Simulation summary

DFT (PBEsol) predicts that MoNb2O8 (Cmm2, #35) (uniaxial ε_[010] = -3.6%, ε_⊥ = 0) has an energy relative to the unstrained cell of 20.53 meV/atom and a uniaxial stress, positive in tension of -12.86 GPa.
DFT (PBEsol) predicts that Ag4AlSc5 (P4/mmm, #123) (+1.5% (100) biaxial strain, out-of-plane dimension fixed) has a density of states within about 0.2 eV of the Fermi level of 0.782 states/eV per atom, an energy relative to the unstrained cell of 4.777 meV/atom and a mean in-plane stress, positive in tension of 2.666 GPa.
HSEsol gives Ag4AuSnSb2 (P-4m2) a calculated band gap of 0.00 eV.
HSE06+D3(BJ) predicts that C6H15N3O7 (P21, #4) (P = 1.5 GPa) has a volume of 8.0 Å³/atom. When C6H15N3O7 (P21) at ambient pressure is measured, the volume is 8.63 Å³/atom (98 K, diffraction).
HSE06+D3 predicts that C8H26B2N4 (P-1, #2) has a calculated smallest direct gap of 5.509 eV.
PET-OMat-S (machine-learned potential) gives AgF3Mn (Pm-3m, #221) (remark: without LO-TO splitting) a highest zone-center phonon of 439 cm-1.
CHGNet 0.3.0 (machine-learned potential) gives MgO6Sr2U (Fm-3m, #225) a longitudinal speed of sound in a polycrystal of 5.334 km/s, a transverse speed of sound in a polycrystal of 2.668 km/s and an elastic Debye temperature of 366.6 K.
HSE12s predicts that Pb3O4 (Pbam) (+1% biaxial strain in the (001) plane) has an electron effective mass of 0.48 m_e.